Computed values

We ran MACE-MPA-0+D3(BJ) (machine-learned potential) on ScSb3Se4Te2 in Cm and found that its modulus of rigidity (Hill average) is 14.78 GPa, its E_Hill is 36.94 GPa and its Hill-averaged Poisson ratio is 0.250. We ran DFT (PBEsol) on Ti4SiC2S in P-6m2 and found that its heat of formation is -1.14 eV atom⁻¹. We ran HSE06 hybrid DFT on MgYSn2 in P4/mmm (remark: without LO-TO splitting) and found that its maximum zone-center phonon frequency (no LO-TO splitting) is 208 cm^-1. We ran vdW-DF2 on WIr2Cu in I4/mmm (remark: doubtful: it includes the strain energy of another functional's geometry) and found that its heat of formation is -0.04 eV atom⁻¹. In experiments on unstrained AlAs (F-43m), the smallest direct gap is 3.1 eV. When cubic AlAs ([001]–[110] shear strain: +2.4%) is calculated with HSE06 hybrid DFT, the computed minimum vertical band gap is 2.765 eV. In experiments on AuIn2 (Fm-3m), the volume is 22.91 Å³/atom (diffraction). We ran MS1 on blue gold (AuIn2) and found that its average volume per atom is 23.3 Å^3/atom. When Zn5CdTe5Se in Cm is calculated with Stillinger-Weber (force field), the transverse wave speed c_T in a polycrystalline solid is 1.999 km s⁻¹ and the θ_D from elastic constants is 218.9 K. We ran PBEsol on HSE06 bands + spin-orbit coupling on AlBP2 in P-4m2 (12 GPa) and found that its μ_h (300 K, directional average) is 536.0 cm² V⁻¹ s⁻¹ and its in-plane (ab) hole mobility at 300 K is 537.0 cm² V⁻¹ s⁻¹. When RuRh2Zn in I-4m2 is calculated with LAK, the DOS near E_F (about ±0.2 eV) is 0.930 states/eV per atom and the Fermi-surface average of v_F is 3.515 10⁵ m/s. Experimentally, EuC2 (C2/c) has a saturation moment per atom of 2.233 μB (ceramic, 2.5 K, vibrating sample magnetometry up to 14 T). We ran OFR2 on EuC2 in I4/mmm and found that its magnetic moment per atom is 2.25 Bohr magnetons per atom. We ran DFT-LDA on Zn2SeTe in P3m1 and found that its reciprocal of the direction-averaged inverse hole effective mass is 0.232 m_e. When Co2AlSi2 in P-3m1 (+0.75% isotropic strain within the (10-10) plane) is calculated with HSE12s, the lowest zone-centre optic mode frequency (negative when imaginary) is 232.1 cm^-1. We ran HSE06 hybrid DFT on Ru2GeO in R3m (remark: without LO-TO splitting) and found that its maximum zone-center phonon frequency (no LO-TO splitting) is 632 cm^-1. We ran DFT (PBEsol) on Rb2PdS2 in Immm (-0.5% uniaxial strain along [100]) and found that its elastic strain energy is 0.183 meV/atom and its σ_uniaxial (tensile > 0) is -0.457 GPa. When LaAuZn2Sn in I4mm is calculated with PET-MAD-S 1.6 (machine-learned potential) (remark: without LO-TO splitting), the maximum zone-center phonon frequency (no LO-TO splitting) is 174 cm^-1. We ran HSE06 hybrid DFT on CsI2 in C2/m (+2% biaxial strain in the (100) plane) and found that its computed minimum vertical band gap is 2.407 eV. When SrPbFeNbO6 in F-43m is calculated with DFT (PBEsol) (remark: not the ground state), the lowest zone-centre optic mode frequency (negative when imaginary) is -125.0 cm^-1. When BaAu3Ge in I4mm is calculated with HSE06 hybrid DFT (remark: doubtful: it includes the strain energy of another functional's geometry), the heat of formation is -0.50 eV atom⁻¹. We ran optB88-vdW on LuBiO2I2 in P4mm and found that its average volume per atom is 24.3 Å^3/atom. When CaLaAsTe in R3m is calculated with r2SCAN+D3(BJ), the static dielectric constant is 17.3. We ran vdW-DF2 on MgCdSc8Zr2 in I4/mmm and found that its DOS near E_F (about ±0.4 eV) is 1.541 states/eV per atom and its mixing enthalpy with respect to P4/mmm MgSc4Zr and P4/mmm CdSc4Zr is -5.329 meV/atom. We ran r2SCAN+rVV10 on Sn2Sc2Te5 in P-3m1 and found that its average volume per atom is 31.1 Å^3/atom. Experiment gives Ca3GeO (Imma) an optical gap of 0.8 eV (from a Tauc plot for a direct gap, at room temperature, by diffuse reflectance, on a pressed powder). We ran HSE06 hybrid DFT on cubic antiperovskite Ca3GeO in Pm-3m (+1.5% uniaxial strain along [001]) and found that its computed minimum vertical band gap is 0.424 eV, its elastic strain energy is 1.789 meV/atom and its σ_uniaxial (tensile > 0) is 1.791 GPa. We ran HSE06 hybrid DFT on TaW2Mo5 in I4/mmm (remark: without LO-TO splitting) and found that its maximum zone-center phonon frequency (no LO-TO splitting) is 272 cm^-1.